Computed values

Crystal, Space group, System, Functional, Remark, Result, measured
Mo2 Ru1 Te4, P-1, -, DFT (PBEsol), -, formation energy -0.32 eV per atom, -
Al1 K1 S2, C2, -, DFT (PBEsol), doubtful, hole mass (harmonic mean over directions) 2.375 m_e, -
As1 B3 P2, Pmm2, -, DFT (PBEsol), doubtful, mean electronic relative permittivity 9.586; long-wavelength refractive index (mean over directions) 3.096, -
Al2 As3 Bi3 Ga4, P3m1, -, r2SCAN+D3(BJ), -, volume 26.8 Å³ per atom, -
Cu2 La1 Lu1 O6, R32, at 4 GPa, MACE-MPA-0 (machine-learned potential), -, volume 11.0 Å³ per atom, -
C12H10Cl2CdN2O4, P-1, -, rVV10, -, volume 11.0 Å³ per atom, -
Cu6InSn, P-6m2, -, PET-OMAD-S (machine-learned potential), -, elastic constant C11 90.85 GPa; elastic constant C12 153.3 GPa; elastic constant C13 85.03 GPa; elastic constant C33 193.1 GPa; elastic constant C44 43.94 GPa, -
lithium metagermanate, Cc, -, SevenNet-l3i5 (machine-learned potential), -, lowest optical phonon at the zone centre (negative if imaginary) 127.7 cm⁻¹, -
O3 Ru1 Sb1, Pm-3m, -, WC, doubtful, density of states within about 0.2 eV of the Fermi level 0.763 states/eV per atom; spin polarisation near the Fermi level -36.49 %; largest spin moment on one atom 0.758 μB, -
LaHfPO6, P312, on the lattice of LaHfSbO6, HSE12s, doubtful, hole mass (harmonic mean over directions) 3.684 m_e, -
MoTlO4, Cmmm, -, DFT (PBEsol), -, longitudinal speed of sound in a polycrystal 5.094 km/s; transverse speed of sound in a polycrystal 2.548 km/s; elastic Debye temperature 362.4 K, -
hexagonal close-packed niobium metal, -, -, AM05, -, density of states within about 0.2 eV of the Fermi level 1.329 states/eV per atom; mean Fermi velocity 5.074 10⁵ m/s, -
Co2 Fe1 Ga1, P4/mmm, -, DFT (PBEsol), -, formation energy -0.20 eV per atom, "Co2 Fe1 Ga1 (Fm-3m): formation enthalpy = -103 kJ/mol (give or take 0.027, at 298 K, by direct synthesis calorimetry)"
Al1 Mo5 Ta1 Ti1, I4mm, -, r2SCAN meta-GGA, -, volume 15.8 Å³ per atom, -
N2 O8 Sr2 Zn1, C2/m, -, r2SCAN meta-GGA, -, volume 13.1 Å³ per atom, -
TaW7, P4/mmm, -, GFN1-xTB (tight binding), without LO-TO splitting, highest zone-center phonon frequency 250 cm⁻¹, -
indium(III) phosphate, P6222, -, HSE06 hybrid DFT, -, theoretical band gap 5.04 eV, "InPO4 (orthorhombic, Cmcm): band gap = 4.5 eV"
strontium molybdate, I41/amd, -, r2SCAN meta-GGA, -, formation energy -2.77 eV per atom, SrMoO4 (I41/a): formation enthalpy = -370 kcal/mol (298 K)
Be1 Li2 Sn1, F-43m, -, DFT (PBEsol), -, volume 14.6 Å³ per atom, -
Fe1 Ga2 Ir3, P4/mmm, -1% biaxial strain in the (110) plane, DFT (PBEsol), -, "density of states within about 0.2 eV of the Fermi level 0.481 states/eV per atom; spin polarisation near the Fermi level -50.77 %; largest spin moment on one atom 3.002 μB; energy relative to the unstrained cell 3.737 meV/atom; mean in-plane stress, positive in tension -4.368 GPa", -
SrHfS3, R-3, -, HSE06 hybrid DFT, -, theoretical smallest direct gap 3.498 eV; median energy of the optical transitions 6.900 eV, -
Sn2PtS6, -, sheet, r2SCAN meta-GGA, -, ionization potential 6.66 eV, -
Fe4 Ge2 Ir1 Ni1, P-4m2, -, MACE-MPA-0 (machine-learned potential), doubtful: it relaxed to a cell whose proportions differ from the given one's by over 8%, formation energy -0.09 eV per atom, -
As2 Ca1 Cu2 Mg1, P-3m1, -, r2SCAN meta-GGA, doubtful: the gap is so narrow that the bands may be crossed or inverted, theoretical smallest direct gap 0.576 eV, -